{"compound": "CuAsSe2", "space_group": "Pna2_1", "method": "HSE06 hybrid DFT", "computed bandgap [eV]": 0.61}
{"compound": "Bi3AlO6", "space_group": "Cmc2_1", "method": "GW (G0W0@r2SCAN)", "computed bandgap [eV]": 4.00}
{"compound": "MgP2", "space_group": "Cmce", "method": "HSE06 hybrid DFT", "computed bandgap [eV]": 1.30}
{"compound": "C6H6S6", "space_group": "P2_1/c", "method": "HSE06 hybrid DFT", "computed bandgap [eV]": 3.34}
{"compound": "CsBeVSe3", "space_group": "Cmcm", "method": "r2SCAN+rVV10", "computed bandgap [eV]": 0.36}
{"compound": "SrMn2PN2", "space_group": "P2_1", "method": "HSE06 hybrid DFT", "computed bandgap [eV]": 0.42}
{"compound": "RbBiF6", "space_group": "R-3", "method": "HSE06 hybrid DFT", "computed bandgap [eV]": 5.32}
{"compound": "BaAg2Te2", "space_group": "P-1", "method": "HSE06 hybrid DFT", "computed bandgap [eV]": 1.66}
{"compound": "raspite-type PWO", "method": "r2SCAN meta-GGA", "computed bandgap [eV]": 3.13, "measured": "optical gap = 3.75 eV (6 K, exciton band from reflectance with Kramers-Kronig analysis)"}
{"compound": "Ba3NI3", "space_group": "C2/m", "method": "HSE06 hybrid DFT", "computed bandgap [eV]": 2.74}
{"compound": "NaCuUS4", "space_group": "P2_1/m", "method": "HSE06 hybrid DFT", "computed bandgap [eV]": 0.00}
{"compound": "LaBiZnFeO6", "space_group": "Pc", "method": "r2SCAN+U", "computed bandgap [eV]": 0.43}
{"compound": "BaNi4O8", "space_group": "R-3m", "method": "HSE06 hybrid DFT", "computed bandgap [eV]": 1.59}
{"compound": "K3NaAg2H6", "space_group": "P-3m1", "method": "r2SCAN meta-GGA", "computed bandgap [eV]": 2.10}
{"compound": "BaAgCuS2", "space_group": "Cmme", "method": "HSE06 hybrid DFT", "computed bandgap [eV]": 2.09}
{"compound": "C15H12O2", "space_group": "P2_1", "method": "HSE06 hybrid DFT", "computed bandgap [eV]": 4.89}